First-principles data

* ZB indium phosphide, (001) plane strained biaxially by -3%: PBEsol0 theoretical smallest direct gap 1.972 eV [lab value: unstrained InP (sphalerite, F-43m): band gap = 1.35 eV (at Γ)]
* Ca5Cl2Br8 in No. 85: HSE06@PBE theoretical smallest direct gap 5.882 eV
* PbMgSe2 in No. 156: GLLB-SC theoretical smallest direct gap 2.646 eV
* Ga2B2N3As in No. 187, with the lattice vectors of Al2B2N3As: r²SCAN theoretical smallest direct gap 0.848 eV
* cubic BAs in F-43m: GGA-PBE theoretical smallest direct gap 3.265 eV [lab value: smallest direct gap = 4.12 eV (298 K, ellipsometry)]
* wurtzite tin carbide, initially wurtzite: HSE03 theoretical smallest direct gap 1.584 eV
* HfZrTi2O8 in No. 119: GGA-PBEsol theoretical smallest direct gap 3.531 eV
* Li2O in Fm-3m: GW (G0W0@PBEsol) theoretical smallest direct gap 7.607 eV
* CdMg3S3Se in P3m1: GLLB-SC theoretical smallest direct gap 3.992 eV
* Al2B3N5 in Cm, -4.5% biaxial strain in the (001) plane, other dimensions held: HSE theoretical smallest direct gap 4.309 eV
* InBPSb in R3m: GGA-PBEsol theoretical smallest direct gap 0.631 eV
* cubic antiperovskite Ba3NAs: PBE0 theoretical smallest direct gap 0.858 eV
* trigonal selenium in No. 154: r²SCAN theoretical smallest direct gap 1.512 eV [lab value: smallest direct gap = 1.95 eV (at an unstated temperature)]
* BaCaSb4O12 in P-31m: r²SCAN theoretical smallest direct gap 3.655 eV
* HfZr3O8 in No. 115: GW (G0W0@PBE) theoretical smallest direct gap 5.671 eV
* Cs2ZrCl6 in Fm-3m: GGA-PBE theoretical smallest direct gap 3.721 eV [lab value: Cs2ZrCl6 (Fm-3m): optical gap = 4.77 eV (nanostructure, UV-visible absorption onset)]